{"compound": "GeSi7", "space_group": "P-4m2", "method": "HSE06@PBE", "calculated lowest direct bandgap [eV]": 1.228}
{"compound": "rocksalt SeSn", "space_group": "Fm-3m", "method": "DFT-LDA", "Hill shear modulus [GPa]": 32.19, "Hill Young's modulus EH [GPa]": 81.92, "second-order elastic constant C11 [GPa]": 156.4, "second-order elastic constant C12 [GPa]": 11.84, "second-order elastic constant C44 [GPa]": 17.42, "isotropic Poisson ratio (VRH)": 0.273, "lab value": "SeSn (Pnma): shear modulus = 9.7 GPa (ultrasonic pulse echo); SeSn (α, Pnma): Young's modulus = 39 GPa, Poisson's ratio = 0.22"}
{"compound": "HfMoN2", "space_group": "P-6m2", "method": "DFT (PBEsol)", "electronic DOS in a window of about ±0.2 eV centered on the Fermi energy [states/eV per atom]": 0.612, "average Fermi velocity [10⁵ m/s]": 2.791, "Hill shear modulus [GPa]": 133.1, "Hill Young's modulus EH [GPa]": 349.4, "second-order elastic constant C11 [GPa]": 500.9, "second-order elastic constant C12 [GPa]": 202.8}
{"compound": "gamma-BrCu", "method": "rSCAN", "V/N [Å³/atom]": 22.8, "lab value": "volume = 23.03 Å³/atom (diffraction)"}